Simulation summary

Formula  Space group  Functional  Remark  Enthalpy of formation [eV per atom]  expt.
Ta2NbOs3Rh6  C2/m  r2SCAN  -  -0.44  -
ScRh<sub>2</sub>Ni  P4/mmm  PET-OMat-S (machine-learned potential)  -  -0.53  -
K<sub>4</sub>CdP<sub>2</sub>  R-3m  PBEsol  -  -0.33  -
HfPt2Au  I4/mmm  LDA  -  -0.92  -
CdGa4Sb4Se  R3m  MS0  -  -0.23  -
Ta<sub>3</sub>Sb  Pm-3m  PET-OMat-S (machine-learned potential)  -  0.07  -
Ta<sub>5</sub>Mo  Cmmm  PET-OMAD-S (machine-learned potential)  -  -0.06  -
WPt<sub>3</sub>  Pmmm  HSE06  -  -0.29  -
YLu5WO12  P1  LDA  doubtful: it includes the strain energy of another functional's geometry  -3.71  -
NbRuPtAl  I-4m2  r2SCAN  -  -0.70  -
Mg4P6N12S  I-43m  PBEsol  -  -0.95  -
HfTiZrPd  P4mm  AM05+SOC  doubtful: it includes the strain energy of another functional's geometry  -0.32  -
ScNi4Sb  F-43m  r2SCAN+rVV10  -  -0.36  -
ferruccite (NaBF4)  Cmcm  r2SCAN+D3(BJ)-ATM  -  -3.19  formation enthalpy = -1844 kJ/mol
Au<sub>2</sub>PdCuIn<sub>2</sub>  P-4m2  r2SCAN+SOC  -  -0.16  -
LiAg2La3O6  C2/m  optB88-vdW  doubtful: it includes the strain energy of another functional's geometry  -2.63  -
MgCu<sub>2</sub>Se<sub>2</sub>  P-3m1  SevenNet-0 (machine-learned potential)  -  -0.50  -
TaAlC<sub>2</sub>  P4/mmm  AM05  -  -0.10  -
ordered YSi<sub>0.75</sub>Ge<sub>0.25</sub>  Cm  r2SCAN+rVV10  doubtful: it includes the strain energy of another functional's geometry  -0.96  -
Ba<sub>3</sub>Sr<sub>3</sub>S<sub>2</sub>Se<sub>4</sub>  C2  PBEsol  -  -2.09  -
NbRuB  P-62m  HSE06  doubtful: it includes the strain energy of another functional's geometry  -0.69  -
ordered YSc<sub>0.5</sub>In<sub>0.5</sub>N<sub>2</sub>  P4mm  PET-MAD-S 1.6 (machine-learned potential)  -  -1.51  -
lautite (CuAsS)  Pnma  PBEsol  -  -0.19  formation enthalpy = -64.11 kJ/mol (298 K, EMF with Cu+ solid electrolyte)
Ti<sub>8</sub>Mo<sub>2</sub>NiPt  I4/mmm  PET-OMat-S (machine-learned potential)  -  -0.27  -